crystal	space group	case	functional	remark	result	experimental value
Sc₂TeSe	P3m1, trigonal	-1.6% biaxial strain in the (0001) plane	PBE+D3(BJ)	-	volume per atom 23.4 Å³ per atom	-
Sr4Cl5F3	P-43m	-	PBEsol	doubtful	hole effective mass (harmonic mean over directions) 1.190 m0	-
InAlN2	P-6m2	-	PBE	-	calculated min. direct gap 1.133 eV	Al0.5In0.5N (alloy, wurtzite, P63mc): optical gap 2.56 eV (film, sputtered on sapphire, degenerate n-type 10^20-10^21 cm-3, Burstein-Moss shifted)
MnSnS₂	C2/m, monoclinic	-	PBEsol	-	largest atomic spin magnetic moment 4.096 μB	-
beta-NaFeO2-type ZnGeN₂	-	-	PBE	-	a-axis length 5.511 angstrom; lattice constant b 6.496 angstrom; length of lattice vector c 5.249 angstrom; ρ_calc 5.869 g/cm3; mean nearest-neighbour distance 1.919 angstrom	a = 6.44, b = 5.467, c = 5.191 Å (ordered orthorhombic, wurtzite-derived, Pna21 setting, x-ray diffraction, on the paper's own axes)
SbFeO₂F₂	C2/c, monoclinic	-	r2SCAN	-	a-axis length 11.86 angstrom; lattice constant b 4.977 angstrom; length of lattice vector c 5.490 angstrom; ρ_calc 5.225 g/cm3; mean nearest-neighbour distance 1.965 angstrom; lattice angle β of the conventional cell 103.8 deg	a = 11.913, b = 4.96, c = 5.5 Å (single crystal, 293 K, single-crystal X-ray diffraction, on the paper's own axes)
GaIn₃O₆	R3, rhombohedral	-	PBE	-	calculated Eg 1.14 eV	-
Cs2PdAuF6	Fm-3m	-	PBE+rVV10L+U	-	mean density of states in a window of roughly ±0.2 eV centred on EF 0.312 states/eV per atom	-